Simulation summary

crystal & space group & theory & remark & volume [Å³ per atom] & lab value \\
\hline
TiSiO4 & P-421m & r2SCAN+D3(BJ)-ATM & - & 9.0 & - \\
Y2IrIn & P4/mmm & SevenNet-0 (machine-learned potential) & doubtful: it relaxed to a cell whose proportions differ from the given one's by over 8% & 24.2 & - \\
tetragonal AlTi5Rh2Cu4 & I4mm & r2SCAN & - & 14.3 & - \\
triclinic AuAg3Ta8 & P1 & r2SCAN & - & 17.9 & - \\
triclinic SnZnTaMg & P-1 & HSE06 & - & 18.1 & - \\
tetragonal BiTi2Zr2Sb & I4mm & PBEsol & - & 20.6 & - \\
trigonal Co2MnAs2 & P-3m1 & r2SCAN & - & 14.8 & - \\
orthorhombic Cu2Pt3Fe & Cmmm & r2SCAN & - & 13.6 & - \\
monoclinic Ag2CuFr3Sb2 & C2/m & r2SCAN+SOC & - & 38.4 & - \\
tetragonal Ag2MgCa3 & P4/mmm & PBEsol & - & 26.2 & - \\
orthorhombic Zn2CuAu & Pmmn & r2SCAN & - & 14.1 & Zn2CuAu (Fm-3m): volume = 14.26 Å³/atom (diffraction) \\
orthorhombic AlGaBAs3 & Imm2 & PET-OMAD-S (machine-learned potential) & - & 19.5 & - \\
orthorhombic Ag4Pt3Cu2 & Imm2 & EAM (force field) & - & 14.8 & - \\
monoclinic GaZr2Hf2Si & C2 & HSE06 & - & 19.6 & - \\
tetragonal FeTi2 & I4/mmm & EAM (force field) & doubtful: it relaxed to a cell whose proportions differ from the given one's by over 8% & 15.1 & - \\
monoclinic Au2Pd7 & C2/m & PET-OMAD-S (machine-learned potential) & - & 15.1 & - \\
tetragonal Sn3SiO8 & P-4m2 & MACE-MPA-0 (machine-learned potential) & - & 26.1 & - \\
monoclinic Ga2InAl5P2As6 & Cm & PBEsol & - & 22.8 & - \\
tetragonal AlCaSi & I41md & r2SCAN & - & 22.0 & - \\
monoclinic Sn2Sc8Se3S3 & C2/m & PBEsol & - & 19.9 & - \\
orthorhombic Hg4ZnS2Se3 & F222 & SevenNet-l3i5+D3(BJ) (machine-learned potential) & - & 26.6 & - \\
rhombohedral RuAg2Br6 & R-3 & rVV10 & - & 26.7 & - \\
hexagonal NiScLaP2 & P63mc & MACE-MPA-0 (machine-learned potential) & - & 19.0 & - \\
δ-Al3Pd2 & P-3m1 & r2SCAN+rVV10 & - & 15.8 & - \\